Compound	Symmetry	Functional	Volume [Å³/atom]	observed
BaGdMo$_{2}$N$_{5}$	P4/mmm	r2SCAN	13.4	-
ZrGeO4	I41/a	r2SCANh	10.4	volume 10.41 Å³/atom (diffraction)
Pd$_{5}$InTe	P4/mmm	r2SCAN	17.5	-
SrCaPb$_{2}$O$_{6}$	Pmc2$_{1}$	r2SCAN	14.2	-
SmPtGa	Pnma	r2SCAN	20.1	-
NdIrGe	Pnma	r2SCAN	20.1	-
La5IrS4	I4/m	r2SCAN	26.2	-
Y$_{2}$Te$_{3}$	Fddd	HSE06	35.2	-